DFT results

Task: estimate the PET-OMat-S (machine-learned potential) result for K substituting for Sr in ordered SrHf$_{0.5}$Zr$_{0.5}$O$_3$ (space group I4/m) (1 in 8).
Answer: energy of substitution 3.39 eV

Task: estimate the SevenNet-0 (machine-learned potential) result for Si3Ge3N8 (space group R-3m).
Answer: G$_H$ 158.5 GPa, polycrystalline Young's modulus (Hill) 400.1 GPa, max. Γ phonon freq. (computed cell) 846.0 cm⁻¹ and ΔH$_{mix}$ relative to Ge$_3$N$_4$ (Fd-3m) and Si$_3$N$_4$ (Fd-3m) 76.16 meV per atom

Q: What does PBE give for the (1 0 0) face of Au$_9$HgSn$_2$ (space group C2) (8.7 Å film)?
A: The electronic DOS in a window of about ±0.2 eV centered on the Fermi energy is 0.311 states/eV per atom.

Task: estimate the r²SCAN result for the (1 1 0) face of thortveitite-type magnesium diarsenate (5.2 Å film).
Answer: ionization potential 8.02 eV

Task: estimate the PBE result for the (1 1 0) face of zinc telluride (ZnTe) (8.7 Å film).
Answer: electron affinity χ 3.50 eV
In the lab, ZnTe (cubic, F-43m) shows an electron affinity of 3.5 eV.

Q: What does PBEsol give for a neutral vacant Nb site (site 3 of 5) in ordered Ta$_{0.5}$Nb$_{2.5}$CN$_2$ (space group P1) (24-atom cell, from the pure elements)?
A: The E$_{form}$ is 3.12 eV.

Task: estimate the r²SCAN result for NaNCO (space group R3m).
Answer: average volume per atom 13.8 Å³/atom
In experiments on NaNCO (R3m), the volume is 13.93 Å³/atom (diffraction).

Q: What does PBEsol give for delafossite AgLuO$_2$?
A: The calculated widest DOS gap near the Fermi level E$_F$ is 2.158 eV and the calculated energy gap between occupied and unoccupied states is 2.158 eV.

Q: What does MACE-MPA-0 (machine-learned potential) give for CrN$_2$Ti (space group P4/mmm)?
A: The lowest ω$_{opt}$(Γ) (< 0 if imaginary) is 91.93 cm⁻¹.

Task: estimate the r2SCAN+D3(BJ) result for the (1 1 0) face of CdHf (space group P4/nmm) (8.6 Å film).
Answer: workfunction 3.76 eV

Q: What does LDA give for a neutral S vacancy in zinc-blende ZnS (space group F-43m) (32-atom cell, Zn-rich) (remark: doubtful: it includes the strain energy of another functional's geometry)?
A: The E$_{form}$ is 2.70 eV.

Task: estimate the PBE result for the (0 1 0) face of AlAs$_3$GaIn (space group Imm2) (4.2 Å film).
Answer: ionization potential 5.21 eV

Q: What does SCAN give for the (11-20) face of aluminium nitride (AlN) (4.7 Å film) (remark: doubtful: it includes the strain energy of another functional's geometry)?
A: The specific surface energy is 2.59 J m⁻².

Task: estimate the TPSS result for a neutral Na-on-Ce antisite in NaBaCeAsO6 (space group F-43m) (40-atom cell) (remark: doubtful: the moment doesn't fit the electron count, so bands are partly filled on this k-mesh).
Answer: total spin magnetic moment of the cell 2.473 μ_B and maximum atom-resolved spin moment 0.207 μ_B

Task: estimate the HSE06@PBE result for MgO$_{10}$SnZn$_8$ (space group P-4).
Answer: calculated E$_{gap}$ 1.45 eV

Task: estimate the PBE result for the (11-20) face of IrRuSi$_4$ (space group R-3m) (6.0 Å film).
Answer: workfunction 4.70 eV

Task: estimate the r²SCAN result for the (0 0 1) face of gamma-CuTi-type AgZr (13.1 Å film).
Answer: electronic DOS in a window of about ±0.2 eV centered on the Fermi energy 1.004 states/eV per atom

Task: estimate the r²SCAN result for the (1 0 0) face of ordered Mg$_{0.8}$Zn$_{0.2}$S (space group C2/m) (15.9 Å film).
Answer: electron affinity χ 3.50 eV

Task: estimate the revPBE result for the (11-20) face of Al$_4$CuRu (space group R-3m) (6.2 Å film).
Answer: workfunction 4.06 eV

Q: What does PBE give for a neutral vacant Se site in a sheet of tantalum(IV) selenide (TaSe$_2$) (36-atom cell)?
A: The electronic DOS in a window of about ±0.4 eV centered on the Fermi energy is 0.337 states/eV per atom.

Task: estimate the PBE result for VTaGeSi3 (space group P4mm).
Answer: electronic DOS in a window of about ±0.4 eV centered on the Fermi energy 0.358 states/eV per atom

Task: estimate the PBE result for O substituting for N (next to 3 Al and 3 Sc) in YScAlN3 (space group P3m1) (1 in 12).
Answer: cell length a 3.194 Å, lattice parameter c 7.812 Å, mean distance between the dopant and its 6 nearest neighbours 2.271 Å and volumetric strain based on volume per atom -0.415 %

Q: What does PBE give for the (11-20) face of MoN$_2$Zr (space group P-6m2) (7.5 Å film)?
A: The specific surface energy is 1.51 J m⁻².

Q: What does PBE give for ordered Sn$_{0.2}$Si$_{0.8}$C (space group R3m) (remark: doubtful: it includes the strain energy of another functional's geometry)?
A: The enthalpy of formation is 0.06 eV atom⁻¹.